{"formula": "tetragonal ordered Mo0.5W0.5FePt2", "sg": "P4/mmm", "case": "1/1 SL", "xc": "PBEsol", "remark": "doubtful: the k-mesh, or the interpolation on it, may be too coarse", "magnetocrystalline anisotropy energy (positive for an easy axis) [meV/atom]": 0.273, "K_MCA (> 0 for an easy axis) [MJ/m³]": 3.076}
{"formula": "cubic Pd3Al", "sg": "Pm-3m", "xc": "RPA@r2SCAN", "heat of formation [eV atom⁻¹]": -0.6}
{"formula": "orthorhombic LaZrMn4", "sg": "Pmma", "case": "2/2 SL", "xc": "PBEsol", "total magnetic moment per atom [Bohr magnetons per atom]": 0.7}
{"formula": "tetragonal ordered Zn0.5Cd0.5S0.25Se0.25Te0.5", "sg": "P-4", "case": "2/2 SL", "xc": "Stillinger-Weber (force field)", "mean atomic volume [Å^3/atom]": 27}
{"formula": "RuNiAu2", "sg": "P4mm", "xc": "PBEsol+DMFT", "max. long-lived d moment (PM state) [μB]": 0.373, "largest equal-time local magnetic moment of any d shell [μB]": 1.609, "quasiparticle mass renormalization": 1.465}
{"formula": "Hf3Nb3Sn2", "sg": "R32", "case": "1 + 1 superlattice", "xc": "PET-OMat-S (machine-learned potential)", "Voigt–Reuss–Hill shear modulus [GPa]": 34.02, "polycrystalline Young's modulus (Hill) [GPa]": 93.49, "maximum zone-centre vibrational frequency of the computational cell [1/cm]": 217.6, "VRH Poisson's ratio": 0.374, "polycrystalline longitudinal elastic wave velocity v_l [km s⁻¹]": 3.966, "polycrystalline transverse sound velocity [km s⁻¹]": 1.780}
{"formula": "zircon-type ScVO4", "sg": "I41/amd", "xc": "HSE06", "calculated bandgap [eV]": 4.2, "experimental value": "optical gap 3.49 eV (77 K, lowest band of the luminescence excitation spectrum)"}
{"formula": "zircon-type YCrO4", "xc": "PBEsol", "total magnetic moment per atom [Bohr magnetons per atom]": 0.2}
{"formula": "tetragonal Sr2Pd4ZnGe3", "sg": "P-4m2", "xc": "revTPSS", "density of states within about 0.4 eV of the Fermi energy [states/eV per atom]": 0.523}
{"formula": "Pb2Bi2S5", "case": "two-dimensional (2D) nanosheet, bilayer, 0° twist, S atop Bi", "xc": "rev-vdW-DF2", "calculated bandgap [eV]": 0.8}
{"formula": "cubic NbCu2", "sg": "Fd-3m", "xc": "PBEsol", "heat of formation [eV atom⁻¹]": 0.1}
{"formula": "orthorhombic BaCo2GaAs", "sg": "Cmme", "case": "2/2 SL", "xc": "PET-OMat-S (machine-learned potential)", "Voigt–Reuss–Hill shear modulus [GPa]": 31.37, "polycrystalline Young's modulus (Hill) [GPa]": 80.16, "VRH Poisson's ratio": 0.278, "polycrystalline longitudinal elastic wave velocity v_l [km s⁻¹]": 3.936, "polycrystalline transverse sound velocity [km s⁻¹]": 2.184, "θ_D from the mean sound velocity [K]": 266.0}
{"formula": "RbCuC2", "sg": "P42/mmc", "xc": "mBJ", "m_e* [mₑ]": 0.52}
{"formula": "monoclinic Ag2ScAlO4", "sg": "P2/m", "case": "3/3 SL", "xc": "LDA", "m_e* [mₑ]": 0.52}
{"formula": "hexagonal V2InC", "sg": "P63/mmc", "xc": "BEEF-vdW", "mean atomic volume [Å^3/atom]": 14}
{"formula": "defect chalcopyrite HgGa2S4", "sg": "I-4", "xc": "HSE06@PBE", "calculated bandgap [eV]": 2.7, "experimental value": "band gap 2.84 eV (defect chalcopyrite, 298 K)"}
{"formula": "hexagonal AuIn", "sg": "P63/mmc", "xc": "HSE06", "calculated bandgap [eV]": 0.0, "experimental value": "AuIn (phase not stated): band gap 0 eV (a metal, no gap)"}
{"formula": "tetragonal YNi2SiGe", "sg": "P4/nmm", "case": "1/1 SL", "xc": "r2SCAN", "mean atomic volume [Å^3/atom]": 15}
{"formula": "Mo2B3", "sg": "Cmcm", "xc": "r2SCAN", "D_calc [g/cm3]": 7.968, "mean nearest-neighbour distance [Å]": 2.006, "unit-cell parameter a [Å]": 3.196, "cell length b [Å]": 19.09, "unit cell dimension c [Å]": 3.066, "average nearest-neighbor distance around Mo (CN = 7) [Å]": 2.348}
{"formula": "trigonal AgAuAl2S4", "sg": "P3m1", "case": "2/2 SL", "xc": "PET-OMat-S (machine-learned potential)", "mean atomic volume [Å^3/atom]": 19}
{"formula": "FeRuAl2", "sg": "P4/mmm", "xc": "HSE06", "remark": "doubtful", "mean atomic volume [Å^3/atom]": 13}
{"formula": "tetragonal TiMnCo4Sn2", "sg": "P4/nmm", "case": "2/2 SL", "xc": "r2SCAN", "polycrystalline longitudinal elastic wave velocity v_l [km s⁻¹]": 5.776, "polycrystalline transverse sound velocity [km s⁻¹]": 3.229, "θ_D from the mean sound velocity [K]": 448.9}
{"formula": "YLuTa2S8", "sg": "P2/m", "case": "2 + 2 superlattice", "xc": "HSE06+D3", "calculated bandgap [eV]": 1.0}
{"formula": "monoclinic Sr4AgAuO4F2", "sg": "C2/m", "xc": "PBEsol", "heat of formation [eV atom⁻¹]": -2.4}